Calculated properties

r2SCAN run on Heusler-type Mn3Si, Cu substitutional on Si (Cu_Si), 1 in 8 (remark: doubtful: the cells may be in different spin or electronic states, so their differences needn't come from the stated change) finished: lattice parameter a = 5.890 angstrom, average bond length at the dopant site (8 nearest neighbors) = 2.622 angstrom, relative change in volume per atom = 18.27 %
rVV10 run on NbCl3I (C2/m), Se substituting for Cl (2-fold site), 1 in 18 finished: lattice parameter a = 12.59 angstrom, length of lattice vector b = 7.275 angstrom, c-axis length = 8.096 angstrom, average bond length at the dopant site (2 nearest neighbors) = 2.510 angstrom, relative change in volume per atom = 0.336 %
r2SCAN run on monoclinic Hf7TaC6N2 (Cm) finished: lattice parameter a = 5.620 angstrom, length of lattice vector b = 3.245 angstrom, c-axis length = 21.28 angstrom
r2SCAN run on tetragonal Ru-Al compound RuAl2 (I4/mmm), Zr substitutional on Ru (Zr_Ru), 1 in 9 finished: lattice parameter a = 3.164 angstrom, c-axis length = 8.540 angstrom, average bond length at the dopant site (14 nearest neighbors) = 2.871 angstrom, relative change in volume per atom = 3.873 %
r2SCAN run on orthorhombic ordered Si0.5Ge0.5 (Imm2), Sn substitutional on Ge (Sn_Ge) (next to 4 Si), 1 in 16 finished: lattice parameter a = 7.894 angstrom, length of lattice vector b = 7.896 angstrom, c-axis length = 11.13 angstrom, average bond length at the dopant site (4 nearest neighbors) = 2.537 angstrom, relative change in volume per atom = 1.633 %
r2SCAN run on Y2Ni4GeSb3 (P-4m2) finished: lattice parameter a = 4.271 angstrom, c-axis length = 10.00 angstrom
HSE06 run on cubic cadmium tin oxide (Cd6SnO8) (Fm-3m) finished: lattice parameter a = 9.401 angstrom, density = 7.365 g cm⁻³, average nearest-neighbor distance = 2.224 angstrom, average distance between Cd and its 6 nearest neighbours = 2.361 angstrom
PBEsol run on hexagonal La-Cu-Bi compound La5CuBi3 (P6_3/mcm) finished: lattice parameter a = 9.693 angstrom, c-axis length = 6.621 angstrom
r2SCAN run on tetragonal magnesium yttrium aluminum nitride (MgY2AlN) (P4/mmm) finished: lattice parameter a = 4.799 angstrom, c-axis length = 4.292 angstrom
r2SCAN run on Na3VF6 (P21/c) finished: lattice parameter a = 5.451 angstrom, length of lattice vector b = 5.726 angstrom, c-axis length = 9.532 angstrom [experiment: a = 5.51, b = 5.725 Å (experimental cell quoted from He et al., on the paper's own axes)]
r2SCAN run on Zr2VMnGe2 (P-4m2) (remark: doubtful) finished: lattice parameter a = 3.774 angstrom, c-axis length = 7.208 angstrom
r2SCAN run on WAlO4 (Cmmm), Lu substituting for W, 25% Lu finished: lattice parameter a = 6.416 angstrom, length of lattice vector b = 6.538 angstrom, c-axis length = 2.967 angstrom, average bond length at the dopant site (6 nearest neighbors) = 2.136 angstrom, relative change in volume per atom = 4.742 %
r2SCAN run on rhombohedral zirconium gallium boride (Zr2GaB) (R-3m) finished: lattice parameter a = 3.471 angstrom, c-axis length = 20.37 angstrom, density = 6.164 g cm⁻³, average nearest-neighbor distance = 2.524 angstrom, average distance between B and its 6 nearest neighbours = 2.406 angstrom
r2SCAN run on hafnium zirconium tin selenide (HfZrSnSe6), Pt substitutional on Zr (Pt_Zr) in a sheet, 1 in 4 finished: lattice parameter a = 6.588 angstrom, thickness d from the bottommost to the topmost atom = 3.175 angstrom, average bond length at the dopant site (6 nearest neighbors) = 2.536 angstrom, per-atom area change ΔA/A0 = -0.805 %
r2SCAN run on orthorhombic ordered In0.25Ga0.75P0.25As0.75 (Pmm2), Pb substitutional on Ga (Pb_Ga) (next to 3 As and 1 P), 1 in 12 finished: lattice parameter a = 4.085 angstrom, length of lattice vector b = 8.180 angstrom, c-axis length = 5.783 angstrom, average bond length at the dopant site (4 nearest neighbors) = 2.742 angstrom, relative change in volume per atom = 3.027 %
r2SCAN run on tetragonal strontium silver silicide (SrAgSi) (I-4m2), Au substitutional on Ag (Au_Ag), 1 in 10 finished: lattice parameter a = 4.447 angstrom, c-axis length = 15.19 angstrom, average bond length at the dopant site (3 nearest neighbors) = 2.593 angstrom, relative change in volume per atom = -0.327 %
r2SCAN run on RuCo5Ni4 (Pm), Mn substituting for Co (site 3 of 5), 20% Mn finished: lattice parameter a = 4.326 angstrom, length of lattice vector b = 4.104 angstrom, c-axis length = 6.712 angstrom, average bond length at the dopant site (12 nearest neighbors) = 2.536 angstrom, relative change in volume per atom = 2.424 %
r2SCAN run on tetragonal W-Ag compound W4Ag (I4/m), Pd substitutional on Ag (Pd_Ag), 1 in 5 finished: lattice parameter a = 7.087 angstrom, c-axis length = 3.205 angstrom, average bond length at the dopant site (14 nearest neighbors) = 2.947 angstrom, relative change in volume per atom = -0.482 %
r2SCAN run on open-framework Si (Si24) (Cmcm), W substituting for Si (site 2 of 3), 1 in 36 finished: lattice parameter a = 3.832 angstrom, length of lattice vector b = 10.73 angstrom, c-axis length = 12.77 angstrom, average bond length at the dopant site (4 nearest neighbors) = 2.460 angstrom, relative change in volume per atom = 0.779 %
r2SCAN run on rhombohedral tantalum niobium vanadium carbide (Ta4Nb2VC7) (R3m), Si substitutional on C (Si_C) (site 6 of 7), 14.3% Si finished: lattice parameter a = 3.127 angstrom, c-axis length = 58.08 angstrom, average bond length at the dopant site (6 nearest neighbors) = 2.805 angstrom, relative change in volume per atom = 7.819 %
r2SCAN run on monoclinic ordered In0.875Al0.125P0.5As0.5 (Cm), Sb substitutional on P (Sb_P) (site 2 of 4), 1 in 12 finished: lattice parameter a = 7.321 angstrom, length of lattice vector b = 4.227 angstrom, c-axis length = 27.73 angstrom, average bond length at the dopant site (4 nearest neighbors) = 2.766 angstrom, relative change in volume per atom = 1.339 %
r2SCAN run on Mn4AuC2As (P-6m2), Ti substituting for Mn (site 1 of 2), 1 in 16 finished: lattice parameter a = 3.000 angstrom, c-axis length = 12.24 angstrom, average bond length at the dopant site (3 nearest neighbors) = 2.118 angstrom, relative change in volume per atom = 0.958 %
r2SCAN run on tetragonal Ni-Zn-Al compound Ni2ZnAl2 (P4/mbm), Li substitutional on Zn (Li_Zn), 12.5% Li finished: lattice parameter a = 6.713 angstrom, c-axis length = 2.825 angstrom, average bond length at the dopant site (14 nearest neighbors) = 2.820 angstrom, relative change in volume per atom = 0.000 %
r2SCAN run on triclinic ordered In0.5Al0.5P0.25Sb0.75 (P1), Bi substitutional on Sb (Bi_Sb) (site 2 of 3), 1 in 12 finished: lattice parameter a = 4.391 angstrom, length of lattice vector b = 7.578 angstrom, c-axis length = 7.613 angstrom, average bond length at the dopant site (4 nearest neighbors) = 2.777 angstrom, relative change in volume per atom = 0.548 %
r2SCAN run on trigonal Pt-In compound Pt2In3 (P-3m1), Na substitutional on In (Na_In) (6-fold site), 1 in 18 finished: lattice parameter a = 4.582 angstrom, c-axis length = 5.544 angstrom, average bond length at the dopant site (6 nearest neighbors) = 2.898 angstrom, relative change in volume per atom = 0.216 %
r2SCAN run on tetragonal lanthanum indium germanide (La3In4Ge) (I4/mcm), Si substitutional on Ge (Si_Ge), 1 in 4 finished: lattice parameter a = 8.674 angstrom, c-axis length = 12.18 angstrom, average bond length at the dopant site (6 nearest neighbors) = 3.152 angstrom, relative change in volume per atom = -0.099 %
r2SCAN run on hexagonal Ca-Cu-Al compound CaCu2Al3 (P6/mmm) finished: lattice parameter a = 5.369 angstrom, c-axis length = 4.065 angstrom, density = 4.060 g cm⁻³, average nearest-neighbor distance = 2.647 angstrom, average distance between Ca and its 18 nearest neighbours = 3.278 angstrom
PBEsol run on trigonal manganese rhodium antimonide (Mn2Rh3Sb) (P-3m1) finished: lattice parameter a = 4.341 angstrom, c-axis length = 5.359 angstrom, density = 10.26 g cm⁻³, average nearest-neighbor distance = 2.618 angstrom, minimum atomic pair distance r_min = 2.599 angstrom
r2SCAN run on monoclinic MgSc2CSn (P2/m), Ca substitutional on Mg (Ca_Mg), 1 in 6 finished: lattice parameter a = 4.459 angstrom, length of lattice vector b = 4.551 angstrom, c-axis length = 4.550 angstrom, average bond length at the dopant site (2 nearest neighbors) = 2.360 angstrom, relative change in volume per atom = 2.140 %
r2SCAN run on rhombohedral vanadium niobium tantalum carbide (V2NbTa2C5) (R-3m) finished: lattice parameter a = 3.092 angstrom, c-axis length = 37.35 angstrom
r2SCAN run on monoclinic Sc-Ni-Zn compound Sc3NiZn2 (C2/m) finished: lattice parameter a = 4.654 angstrom, length of lattice vector b = 13.80 angstrom, c-axis length = 3.260 angstrom
r2SCAN run on trigonal titanium tantalum aluminum carbide (Ti2TaAlC2) (P-3m1) finished: lattice parameter a = 3.077 angstrom, c-axis length = 18.74 angstrom